rubidium arsenide RbAs (P212121, #19); r2SCAN+rVV10 (remark: with a line 91% as strong at 97 cm⁻¹); frequency of the most intense infrared-active mode: 113 cm-1
Bi1 Cs1 P2 S6 (P21, #4); r2SCAN+rVV10; frequency of the most intense infrared-active mode: 652 cm-1; IR intensity of the strongest mode: 567 km/mol per formula unit; total IR intensity per unit volume: 12.15 km/mol per Å³; relative contribution of the strongest band to the total infrared intensity: 18 %; highest Γ-point phonon frequency without LO–TO splitting: 661 cm-1
antimony trioxide (Cmc21, #36); r2SCAN+rVV10; frequency of the most intense infrared-active mode: 163 cm-1; IR intensity of the strongest mode: 2340 km/mol per formula unit; total IR intensity per unit volume: 55.63 km/mol per Å³; relative contribution of the strongest band to the total infrared intensity: 49 %; highest Γ-point phonon frequency without LO–TO splitting: 744 cm-1; vs expt.: Sb2O3 (Pccn): highest zone-centre phonon = 683.3 cm⁻¹ (powder, Raman)
barium rhenium oxide BaReO3 (Pm-3m, #221); DFT-PBEsol; frequency of the most intense infrared-active mode: 582 cm-1; IR intensity of the strongest mode: 5137 km/mol per formula unit; total IR intensity per unit volume: 109.77 km/mol per Å³; relative contribution of the strongest band to the total infrared intensity: 73 %; highest Γ-point phonon frequency without LO–TO splitting: 582 cm-1
rocksalt magnesium selenide (Fm-3m, #225); r2SCAN+rVV10; frequency of the most intense infrared-active mode: 189 cm-1; IR intensity of the strongest mode: 913 km/mol per formula unit; total IR intensity per unit volume: 22.49 km/mol per Å³; relative contribution of the strongest band to the total infrared intensity: 100 %; highest Γ-point phonon frequency without LO–TO splitting: 189 cm-1
NaBeP (P4/nmm); r2SCAN+rVV10; frequency of the most intense infrared-active mode: 395 cm-1; IR intensity of the strongest mode: 1205 km/mol per formula unit; total IR intensity per unit volume: 31.85 km/mol per Å³; relative contribution of the strongest band to the total infrared intensity: 81 %; highest Γ-point phonon frequency without LO–TO splitting: 602 cm-1
N8 Na4 Si5 (C2, #5); DFT-r2SCAN; frequency of the most intense infrared-active mode: 927 cm-1; IR intensity of the strongest mode: 4070 km/mol per formula unit; total IR intensity per unit volume: 92.86 km/mol per Å³; relative contribution of the strongest band to the total infrared intensity: 24 %; highest Γ-point phonon frequency without LO–TO splitting: 1084 cm-1
B1 O3 W1 (R-3c, #167); PBEsol+U; frequency of the most intense infrared-active mode: 1234 cm-1; IR intensity of the strongest mode: 2836 km/mol per formula unit; total IR intensity per unit volume: 78.85 km/mol per Å³; relative contribution of the strongest band to the total infrared intensity: 70 %; highest Γ-point phonon frequency without LO–TO splitting: 1270 cm-1
KCuS (P63/mmc); r2SCAN+rVV10; frequency of the most intense infrared-active mode: 255 cm-1; IR intensity of the strongest mode: 311 km/mol per formula unit; total IR intensity per unit volume: 7.09 km/mol per Å³; relative contribution of the strongest band to the total infrared intensity: 69 %; highest Γ-point phonon frequency without LO–TO splitting: 256 cm-1
rhodium oxyhydroxide (Pmn21, #31); r2SCAN+D4; frequency of the most intense infrared-active mode: 1769 cm-1; IR intensity of the strongest mode: 3541 km/mol per formula unit; total IR intensity per unit volume: 204.02 km/mol per Å³; highest Γ-point phonon frequency without LO–TO splitting: 1769 cm-1
Co1 F3 He1 (I4/mcm, #140); PBEsol+U; frequency of the most intense infrared-active mode: 514 cm-1; IR intensity of the strongest mode: 1070 km/mol per formula unit; total IR intensity per unit volume: 40.54 km/mol per Å³; relative contribution of the strongest band to the total infrared intensity: 47 %; highest Γ-point phonon frequency without LO–TO splitting: 614 cm-1
rubidium gold sulfide RbAuS3 (C2/c, #15); r2SCAN+rVV10; frequency of the most intense infrared-active mode: 409 cm-1; IR intensity of the strongest mode: 66 km/mol per formula unit; total IR intensity per unit volume: 1.61 km/mol per Å³; relative contribution of the strongest band to the total infrared intensity: 31 %; highest Γ-point phonon frequency without LO–TO splitting: 426 cm-1
tantalum borate (I41/amd, #141); DFT-r2SCAN; frequency of the most intense infrared-active mode: 829 cm-1; IR intensity of the strongest mode: 3196 km/mol per formula unit; total IR intensity per unit volume: 150.48 km/mol per Å³; highest Γ-point phonon frequency without LO–TO splitting: 1003 cm-1
strontium actinium sulfide SrAc2S4 (I-42d, #122); DFT-r2SCAN; frequency of the most intense infrared-active mode: 167 cm-1; IR intensity of the strongest mode: 1292 km/mol per formula unit; total IR intensity per unit volume: 17.64 km/mol per Å³; relative contribution of the strongest band to the total infrared intensity: 40 %; highest Γ-point phonon frequency without LO–TO splitting: 275 cm-1
arsenic trichloride (Pnma, #62); r2SCAN+D4; frequency of the most intense infrared-active mode: 340 cm-1; IR intensity of the strongest mode: 209 km/mol per formula unit; total IR intensity per unit volume: 4.61 km/mol per Å³; highest Γ-point phonon frequency without LO–TO splitting: 404 cm-1
rocksalt cobalt(II) oxide (Fm-3m, #225); PBE+U; frequency of the most intense infrared-active mode: 332 cm-1; IR intensity of the strongest mode: 787 km/mol per formula unit; total IR intensity per unit volume: 61.93 km/mol per Å³; relative contribution of the strongest band to the total infrared intensity: 64 %; highest Γ-point phonon frequency without LO–TO splitting: 332 cm-1; vs expt.: highest zone-centre phonon = 335.7 cm⁻¹ (rocksalt, paramagnetic, single crystal, 295 K, infrared reflectivity)
sodium cadmium selenide Na2CdSe2 (P3m1, #156); r2SCAN+rVV10; frequency of the most intense infrared-active mode: 120 cm-1; IR intensity of the strongest mode: 306 km/mol per formula unit; total IR intensity per unit volume: 6.29 km/mol per Å³; relative contribution of the strongest band to the total infrared intensity: 40 %; highest Γ-point phonon frequency without LO–TO splitting: 254 cm-1
Cs2Li5Zn2Cl11 (R3); DFT-r2SCAN; frequency of the most intense infrared-active mode: 195 cm-1; IR intensity of the strongest mode: 1133 km/mol per formula unit; total IR intensity per unit volume: 7.34 km/mol per Å³; relative contribution of the strongest band to the total infrared intensity: 28 %; highest Γ-point phonon frequency without LO–TO splitting: 477 cm-1
cesium rubidium bromide CsRbBr2 (R-3m, #166); r2SCAN+rVV10; frequency of the most intense infrared-active mode: 89 cm-1; IR intensity of the strongest mode: 115 km/mol per formula unit; total IR intensity per unit volume: 1.03 km/mol per Å³; relative contribution of the strongest band to the total infrared intensity: 64 %; highest Γ-point phonon frequency without LO–TO splitting: 91 cm-1